DFT results

Within MACE-MPA-0 (machine-learned potential), AgAuGa2S8 (P-1) is found to have a lowest optical phonon at the zone centre (negative if imaginary) of 30.42 cm⁻¹.
trigonal Li2MoF6 (P312, no. 149) (under biaxial strain of -0.5% in the (0001) plane) was studied in PET-OMat-S (machine-learned potential), where its volume equals 11.8 Å³/atom. As measured, unstrained Li2MoF6 (P42/mnm) has a volume of 11.21 Å³/atom (diffraction).